Simulation summary

DFT (PBE) gives hexagonal TaSiC₂ (P6₃mc, hexagonal) (at 3 GPa) a V/N of 12.2 A^3/atom.
As measured, Si (Ia-3) has a volume of 18.26 Å³/atom (diffraction). DFT (PBE) predicts that Si-III has a V/N of 18.7 A^3/atom.
Experiment gives Ta (P-421m) a volume of 18.44 Å³/atom (295 K, diffraction). SevenNet-l3i5 (machine-learned potential) predicts that cubic Ta (Fm3̄m, cubic) has a V/N of 18.8 A^3/atom.
CHGNet 0.3.0+D3(BJ) (machine-learned potential) gives gamma-InSe (R3m, rhombohedral) a V/N of 29.1 A^3/atom.